NbSeI in R3m; r2SCAN+D4 (remark: the magnetic order is undecided); net magnetization 0.17 μB/atom
LiFeRuO4 in Cm; r2SCAN+U; ΔHf -1.61 eV/atom
CuSnTa2Se4 in R3m; r2SCAN meta-GGA; cell volume per atom 21.0 Å³/atom
CoGeO3 in Fddd; r2SCAN+U; largest local moment 2.59 Bohr magnetons; saturation magnetic polarisation Js 0.00 T; min(E_non-FM) − EFM -6 meV per magnetic atom [experiment: CoGeO3 (C2/c): ordered moment 2.86 μB (single crystal, for Co, 3 K, single-crystal neutron diffraction)]
NaAlO2 in P41212; DD-r2SCANH; calculated Eg 7.91 eV
Sr2Cu(PO4)2 in C2/m; constrained RPA (on PBEsol's bands without spin); Hubbard parameter U of the frontier d bands in the constrained random-phase approximation 3.9 eV; cRPA U/W ratio of the frontier d bands 5.94; energy cost of moving an electron between two ions divided by the hopping broadening of its orbitals 4.89
Mn2CoH7 in R-3m; r2SCAN meta-GGA; net magnetization 0.00 μB/atom
Tb2AgTl in P4/mmm; r2SCAN meta-GGA (remark: 4f moments left out); net magnetization 0.00 μB/atom
Tl3PaTe4 in I-43m; r2SCAN+rVV10; crystal density 7.94 g/cm^3; formation energy with respect to competing phases 204 meV per atom; cohesion energy 3.41 eV/atom
Be3H4F2 in P1; PBE0; net magnetization 0.00 μB/atom
Sr2MnTcO6 in Fm-3m; r2SCAN meta-GGA; net magnetization 0.01 μB/atom
LaCo3Ni2 in P6/mmm, double counting: fixed, kelvin: 600; PBEsol+DMFT at 600 K with a fixed double counting; magnetic-ion character at the poorer band edge in DMFT, set to 0 if gapless or if a wide band determines the gap 0.0 %
CdNiPt2O6 in Cmmm; r2SCAN meta-GGA; ΔHf -0.92 eV/atom
VP2 in C2/m; r2SCAN meta-GGA; ΔHf -0.66 eV/atom
Li5AuAs2 in P6_3/mmc; r2SCAN meta-GGA; ΔHf -0.71 eV/atom
Mn3Fe8AlS16 in P-4m2; r2SCAN meta-GGA; net magnetization 0.86 μB/atom